DFT results

ThGeTe (I4/mmm), Cl substituting for Te, 1 in 10 by r2SCAN+SOC (remark: doubtful) -> near-Fermi-level density of states (DOS, window half-width ≈ 0.4 eV) 0.234 states/eV per atom
IrPtRh4Co6 (P1) by r2SCAN+rVV10 -> total magnetic moment per atom 1.41 μB/atom
PdIn₂(010) surface (I4/mmm, #139), 9.1 Å film by DFT (PBEsol) (remark: doubtful) -> near-Fermi-level density of states (DOS, window half-width ≈ 0.2 eV) 0.467 states/eV per atom
tetragonal perovskite PbTiO₃, neutral Ti self-interstitial, 30-atom cell by DFT (PBEsol) -> largest displacement of a host atom 0.867 Å
TiSiO₄ (Cmmm, #65), F incorporated on the O sublattice (next to 1 Si and 2 Ti), 12.5% F by DFT (PBE) -> theoretical occupied-unoccupied gap 0.319 eV
ordered Sn₀.₂₅Ge₀.₇₅S₀.₂₅Se₀.₇₅ (Pm, #6), neutral Sn-on-Se antisite (next to 3 Ge), 32-atom cell, from the pure elements by rVV10 -> defect formation energy 1.97 eV
In₃Al₂GaP₃As₃(010) surface (Cm, #8), 12.3 Å film by DFT-LDA -> ionization potential 5.32 eV
Au (Fm-3m), (111) surface, 7.1 Å film by MACE-MPA-0 (machine-learned potential) -> surface energy 0.70 J m⁻² [expt.: Au (Fm-3m): mean surface energy 1.4 J/m² (solid-vapor)]
Li3Cu (Pm-3m) by DFT (PBE) -> near-Fermi-level density of states (DOS, window half-width ≈ 0.4 eV) 0.381 states/eV per atom, Hill shear modulus 11.86 GPa, E_Hill 30.99 GPa, maximum zone-centre phonon frequency ω_max of the modelled cell 414.9 cm-1, mixing enthalpy (reference states: Li and Cu, both in space group Fm3̄m) 15.98 meV per atom, νH 0.306
TaMoS₄ (Cm, #8), ultrathin sheet, 2 layers by PBE+D3(BJ) -> vacuum work function 5.94 eV
TaSnS₂Se₂ (Pm, #6), ultrathin sheet, 2 layers by PBE+D3(BJ) -> cleavage energy 0.43 J m⁻²
Sn3GeTe4 (R3m) by PET-OMat-S (machine-learned potential) -> ΔHf -0.24 eV atom⁻¹
β-CuAlO₂ by DFT (PBEsol) -> V/N 10.9 Å³ per atom [expt.: CuAlO2 (R-3m): volume 10.04 Å³/atom (diffraction)]
HfSnS₂Se₂ (P2/m, #10) by PBE+D3(BJ) -> ΔHf -0.95 eV atom⁻¹
α-Ge₃N₄, neutral N self-interstitial, 28-atom cell, N-rich by PBE+D3(BJ) (remark: doubtful: it includes the strain energy of another functional's geometry) -> defect formation energy 4.08 eV
CdO (F4̄3m, #216) by r2SCAN meta-GGA -> unit-cell parameter a 5.094 Å, ρ 6.453 g cm⁻³, average nearest-neighbor distance 2.206 Å, shortest interatomic contact 2.206 Å [expt.: CdO (cubic, Fm-3m): density 8150 kg/m³ (298 K)]
SnC3Si8 (Cm) by DFT (PBE) -> conduction-band effective mass 0.30 mₑ
Mo4SeTe7 (Pm), neutral Te vacancy (site 6 of 7), 24-atom cell by r2SCAN meta-GGA -> theoretical occupied-unoccupied gap 0.128 eV
InGaAlP3 (Cm) by DFT (PBE) (remark: doubtful: it includes the strain energy of another functional's geometry) -> ΔHf -0.42 eV atom⁻¹
C40 TaGe₂(0001) surface, 13.5 Å film by DFT (PBE) (remark: doubtful: it includes the strain energy of another functional's geometry) -> surface energy 1.66 J m⁻²
PdNiSi2 (P21/m), neutral Ni vacancy, 32-atom cell, from the pure elements by DFT (PBE) -> defect formation energy 1.76 eV
AsP (C2, #5), ultrathin sheet, 3 layers by r2SCAN+D3(BJ) -> ionization potential 4.48 eV
Ta2O5 (Cmmm), (010) surface, 19.5 Å film by HSE06@PBE -> theoretical electronic band gap 2.79 eV [expt.: Ta2O5 (phase not stated): band gap 4.0 eV (n-type)]
L12 Ni₃Ga, Bi incorporated on the Ga sublattice, 1 in 8 by DFT (PBE) -> unit-cell parameter a 3.618 Å, doped-site bond distance d_avg, averaged over the 12 nearest neighbours 2.647 Å, relative change in mean atomic volume 2.803 %